Relaxed structures from a DFT study of GaSb (F-43m) with O on 6.25% of the Sb sites (1.1×10²¹ cm⁻³); periodic array of neutral dopants, at the undoped r2SCAN+rVV10 lattice

They can include metastable forms, forms that only their symmetry keeps from distorting, and reference structures, such as a clean host or a free molecule. Many lattices were held, and may come from another functional.

A doped cell (Ga16Sb15O), relaxed in r2SCAN on the undoped crystal's lattice:
{"group": "R3m", "cell": {"a": 17.267, "c": 10.574}, "sites": [["Ga", "3a", 0, 0, 0.0234], ["Ga", "9b", 0.0009, 0.5005, 0.005], ["Ga", "9b", 0.0666, 0.1332, 0.6708], ["Ga", "9b", 0.1669, 0.0834, 0.3337], ["Ga", "18c", 0.0812, 0.4124, 0.6638], ["O", "3a", 0, 0, 0.6996], ["Sb", "9b", 0.0011, 0.5005, 0.7521], ["Sb", "9b", 0.0819, 0.1638, 0.42], ["Sb", "9b", 0.1707, 0.0854, 0.0817], ["Sb", "18c", 0.0005, 0.2418, 0.7475]]}

A doped cell (Ga16Sb15O), relaxed in r2SCAN on the undoped crystal's lattice:
{"group": "I-43m", "cell": {"a": 12.209}, "sites": [["Ga", "8c", 0.1033, 0.1033, 0.8967], ["Ga", "24g", 0.1255, 0.3719, 0.6281], ["O", "2a", 0, 0, 0], ["Sb", "6b", 0, 0, 0.5], ["Sb", "24g", 0.0004, 0.2437, 0.2437]]}
